First-principles data

Q: What does r2SCAN+rVV10 give for ordered In$_{0.75}$Ga$_{0.25}$Te$_{0.5}$Se$_{0.5}$ (space group Cm, no. 8) (ε_[100] = -0.5%, uniaxial)?
A: The calculated band gap is 0.47 eV.

Q: What does PET-MAD-S 1.6 (machine-learned potential) give for B2 RuAl (space group Pm-3m) (-1.6% uniaxial strain along [001]) (remark: without LO-TO splitting)?
A: The top optical phonon is 326 cm⁻¹.

Task: estimate the revPBE result for W2Mo (space group P-3m1) (-1.5% biaxial strain in the (0001) plane).
Answer: density of states within about 0.2 eV of the Fermi level 0.490 states/eV per atom and mean Fermi velocity 8.084 10⁵ m/s

Task: estimate the PET-MAD-S 1.6 (machine-learned potential) result for MgCu$_{5}$S$_{3}$Se$_{3}$ (space group P3m1, no. 156).
Answer: volume 19.5 Å³ per atom

Q: What does DFT (r2SCAN) give for orthorhombic ZnSiN2 (space group Pna21) (at 20 GPa)?
A: The lattice constant a is 5.095 Å, the lattice constant b is 6.094 Å, the lattice constant c is 4.903 Å, the density is 5.301 g/cm³, the mean distance to the nearest neighbour is 1.770 Å and the shortest distance from Zn to its first shell of neighbours is 1.968 Å.
In the lab, ZnSiN2 (Pna21) shows a = 5.246, b = 6.28, c = 5.022 Å (powder XRD, on the paper's own axes).

Task: estimate the GFN1-xTB (tight binding) result for Co$_{2}$NiSi$_{6}$ (space group P$\bar{3}$m1, no. 164) (-0.5% isotropic strain within the (0001) plane).
Answer: volume 13.9 Å³ per atom

Task: estimate the HSE06@PBE result for CsBr (space group P6$_{3}$/mmc, no. 194).
Answer: calculated smallest direct gap 5.214 eV
In experiments on CsBr (Pm-3m), the band gap is 7.3 eV.

Task: estimate the DFT (PBEsol) result for MgZn$_{5}$O$_{6}$ (space group C222, no. 21) (+3% uniaxial deformation along [001], cell otherwise fixed).
Answer: mean distance to the nearest neighbour 1.992 Å, shortest distance from Mg to its first shell of neighbours 1.988 Å and longest distance from Mg to its first shell of neighbours 1.988 Å

Q: What does DFT (PBE) give for ZrGe2O6 (space group C222)?
A: The volume is 19.8 Å³ per atom.

Q: What does DFT (PBEsol) give for PdSnSb2 (space group R3m) (on the lattice of NiSnSb2)?
A: The mean distance to the nearest neighbour is 2.567 Å and the mean distance from the Pd site to its 4 nearest neighbours is 2.508 Å.

Q: What does MACE-MPA-0 (machine-learned potential) give for ordered In$_{0.5}$Al$_{0.5}$As$_{0.5}$Sb$_{0.5}$ (space group Pmm2, no. 25)?
A: The bulk modulus is 52 GPa.

Task: estimate the DFT (PBEsol) result for TaNbC2 (space group P4/mmm) (+1.5% biaxial strain in the (110) plane, other dimensions held).
Answer: density of states within about 0.2 eV of the Fermi level 0.342 states/eV per atom, mean Fermi velocity 8.450 10⁵ m/s, energy relative to the unstrained cell 11.86 meV/atom and mean in-plane stress, positive in tension 11.98 GPa

Task: estimate the r2SCAN+rVV10 result for Au$_{2}$Al (space group P6$_{3}$/mmc, no. 194).
Answer: density of states within about 0.2 eV of the Fermi level 0.218 states/eV per atom

Task: estimate the DFT (PBE) result for ordered Mg$_{0.75}$Zn$_{0.25}$F$_{2}$ (space group Pmmm, no. 47) (remark: doubtful).
Answer: hole mass (harmonic mean over directions) 2.956 m_e

Task: estimate the SevenNet-l3i5 (machine-learned potential) result for HfZr2NbO8 (space group Pmm2).
Answer: energy of formation -3.08 eV per atom

Task: estimate the SevenNet-l3i5 (machine-learned potential) result for ordered HfGe$_{0.5}$Si$_{0.5}$O$_{4}$ (space group Imm2, no. 44).
Answer: lowest optical phonon at the zone centre (negative if imaginary) -151.5 cm⁻¹